Calculated properties

When SiO2 (silica) (Cc, #9) (+0.75% biaxial strain in the (001) plane) is calculated with Tersoff (force field), the volume per atom is 16.0 A^3/atom. Measurements on unstrained SiO2 (Cc) find a volume of 14.74 Å³/atom (diffraction).